[optB88-vdW] hcp In [P6₃/mmc]: V/N = 27.7 Å^3/atom; vs experiment: In (I4/mmm): volume 26.14 Å³/atom (diffraction)
[PET-MAD-S 1.6 (machine-learned potential)] CsCl-type MgAu: V/N = 17.6 Å^3/atom; vs experiment: volume 17.48 Å³/atom (diffraction)
[PET-MAD-S 1.6 (machine-learned potential)] HfNbGe₄ (hafnium niobium germanide) [F222], +1.5% biaxial strain in the (001) plane: V/N = 17.2 Å^3/atom
[PET-MAD-S 1.6+D3(BJ) (machine-learned potential)] HfSnCl₈ (hafnium tin chloride) [P2], -1.5% uniaxial strain along [100]: V/N = 26.8 Å^3/atom
[PBEsol] BaLaCo₂O₆ (barium lanthanum cobalt oxide) [P4/mmm], +1% biaxial strain in the (001) plane: V/N = 11.3 Å^3/atom
[PBEsol] TaW₄C₅ (tantalum tungsten carbide) [P6̄m2], +1.5% biaxial strain in the (0001) plane: V/N = 10.8 Å^3/atom
[PBEsol] ZrTi₃O₈ (zirconium titanium oxide) [Pm]: V/N = 17.5 Å^3/atom
[Stillinger-Weber (force field)] Zn₂SeTe [P4̄m2]: V/N = 25.6 Å^3/atom
[PBEsol] alpha-CdSO₄: V/N = 12.3 Å^3/atom; vs experiment: volume 12.12 Å³/atom (diffraction)
[r2SCAN+D3(BJ)] In3GaTe4 [P3m1]: V/N = 34.3 Å^3/atom
[SCAN] Mn₂Pd intermetallic [P3̄m1] (remark: doubtful): V/N = 11.9 Å^3/atom
[LDA] rock-salt RbCl [Fm-3m]: V/N = 32.5 Å^3/atom; vs experiment: volume 35.63 Å³/atom (diffraction)
[PBE] YInB2N4 [Cm]: V/N = 12.8 Å^3/atom
[PBE] ScAl2N3 [Cm], +1.2% uniaxial strain along [100]: V/N = 12.0 Å^3/atom
[PBE] Pr₅Co₂Sb (praseodymium cobalt antimonide) [I4/mcm]: V/N = 27.1 Å^3/atom
[PET-MAD-S 1.6 (machine-learned potential)] Al₂BN₃ [P6₃mc], at 4 GPa: V/N = 8.8 Å^3/atom
[SevenNet-l3i5 (machine-learned potential)] Cu₃Pt intermetallic [Fm3̄m]: V/N = 12.7 Å^3/atom
[PET-OMat-S (machine-learned potential)] TiAu₂ intermetallic [I4/mmm]: V/N = 17.1 Å^3/atom; vs experiment: volume 16.74 Å³/atom (diffraction)
[PET-OMAD-S (machine-learned potential)] PtAu intermetallic [P4/mmm], -0.5% biaxial strain in the (110) plane: V/N = 15.9 Å^3/atom
[PBE+D3] SrIBr [P4/nmm], at 1.5 GPa: V/N = 36.6 Å^3/atom
[WC] Pb₃SSeTe [P3m1]: V/N = 28.9 Å^3/atom
[PBE] B2 IrAl: V/N = 13.8 Å^3/atom
[r2SCAN] LaHgAl₃ intermetallic [I4mm]: V/N = 21.8 Å^3/atom
[PBEsol] body-centered cubic K: V/N = 70.7 Å^3/atom; vs experiment: volume 75.62 Å³/atom (diffraction)
[PBEsol] Ti3Nb3C4Si2 [P3m1]: V/N = 12.2 Å^3/atom
[PBEsol] Ru₂CoNi intermetallic [Pmm2]: V/N = 12.0 Å^3/atom
[PBEsol] Nb₂Ti₆Si₇Ge [Pmmm], at 2 GPa: V/N = 14.5 Å^3/atom
[PBEsol] Ag4CuInSn2 [Pm]: V/N = 19.6 Å^3/atom
[PBE] Ag₆SnSb (silver tin antimonide) [Pmm2]: V/N = 20.0 Å^3/atom
[LDA] HfZrNi₂Si₄ (hafnium zirconium nickel silicide) [Pm]: V/N = 13.6 Å^3/atom
[PBEsol] PtNi₃PbSi (platinum nickel lead silicide) [P3m1]: V/N = 14.1 Å^3/atom
[PBE+D3(BJ)] Bi₃TeSe₂ [P3̄m1], +3% biaxial strain in the (0001) plane: V/N = 31.1 Å^3/atom